Simulation summary

1. W-Cu-Al compound WCu4Al (space group Cmmm, #65): GGA-PBEsol electrical resistivity at 300 K 26.1 uOhm cm
2. lanthanum nickel phosphide (LaNi2P2) (space group I4/mmm, #139), ε_biax = +2% in the (001) plane: r²SCAN electrical resistivity at 300 K 40.9 uOhm cm [experiment: unstrained LaNi2P2 (I4/mmm): resistivity = 152 μΩ cm (polycrystal, 300 K, four-probe ac)]
3. magnesium platinum arsenide (MgPtAs) (space group F-43m, #216): r²SCAN electrical resistivity at 300 K 28.3 uOhm cm
4. Rh-Au-Zn compound RhAu2Zn4 (space group I4/mmm, #139): r²SCAN electrical resistivity at 300 K 19.1 uOhm cm
5. BaPdSi3 (space group I4mm): r²SCAN electrical resistivity at 300 K 26.1 uOhm cm
6. Mg-La-Pt-Al compound MgLaPt2Al2 (space group P-3m1, #164): r²SCAN electrical resistivity at 300 K 29.7 uOhm cm
7. W-Ir-Pt compound W2IrPt (space group Pmmm, #47): GGA-PBEsol electrical resistivity at 300 K 17.8 uOhm cm
8. silver lanthanum silicide (Ag2LaSi2) (space group P4/mmm, #123): GGA-PBEsol electrical resistivity at 300 K 13.1 uOhm cm
9. zirconium titanium niobium nitride (Zr2TiNbN4) (space group P3m1, #156): r²SCAN electrical resistivity at 300 K 49.2 uOhm cm
10. Sr-Ca-Ag compound SrCaAg2 (space group Amm2, #38): r²SCAN electrical resistivity at 300 K 13.7 uOhm cm
11. W-In compound W3In (space group Pm-3n, #223): GGA-PBEsol electrical resistivity at 300 K 30.3 uOhm cm
12. Hf-Pt-Ag-Cu compound HfPtAgCu (space group I-4m2, #119), in the unit cell of HfPtPdCu: r²SCAN electrical resistivity at 300 K 26.7 uOhm cm